First-principles data

Q: What does G0W0 from HSE06 give for LaPO4 (P21/c) (on the r2SCAN structure)?
A: The calculated band gap is 9.74 eV.
Experimentally, it has an optical gap of 8.0 eV (host exciton creation energy near 10 K).

Task: estimate the CAM-B3LYP result for scheelite-type SrMoO4 (I41/a) (on the r2SCAN structure).
Answer: calculated band gap 8.46 eV

Q: What does PBE0 give for NdScO3 (Pnma) (on the r2SCAN structure) (remark: 4f levels left out)?
A: The calculated band gap is 6.91 eV.
Experimentally, NdScO3 (Pnma) has a band gap of 5.52 eV (film, ellipsometry).

Task: estimate the DFT-HSE06 result for SnCdNa2S4 (C2).
Answer: calculated band gap 3.08 eV

Task: estimate the DFT-PBEsol result for orthorhombic perovskite HfSrO3 (Pnma).
Answer: calculated band gap 4.18 eV
In the lab, HfSrO3 (Pnma) shows a band gap of 6.1 eV (film, spectroscopic ellipsometry).

Q: What does SCAN give for smithsonite (ZnCO3)?
A: The calculated band gap is 4.38 eV.

Task: estimate the r2SCANh result for Nb2Tl4S11 (P-1).
Answer: calculated band gap 1.98 eV

Q: What does vdW-DF-cx give for KZn4(BO3)3 (P2/c)?
A: The calculated band gap is 2.93 eV.

Task: estimate the HSE06+D3 result for titanite-type CaSi2O5 (C2/c).
Answer: calculated band gap 7.17 eV

Task: estimate the PBE0 result for hexagonal InTbO3 (P6_3cm) (remark: 4f levels left out).
Answer: calculated band gap 4.27 eV

Task: estimate the G0W0 from PBE result for KH3Se2O6 (Pbcn) (on the r2SCAN+rVV10 structure).
Answer: calculated band gap 7.32 eV
Experimentally, KH3Se2O6 (Pbcn) has an optical gap of 4.88 eV (single crystal, 293 K, optical absorption edge).

Q: What does G0W0 from HSE06 give for defect chalcopyrite In2HgTe4 (using the r2SCAN-rVV10 relaxed structure)?
A: The calculated band gap is 1.57 eV.
As measured, In2HgTe4 (I-4) has a band gap of 0.86 eV (defect chalcopyrite (uncertain), 298 K).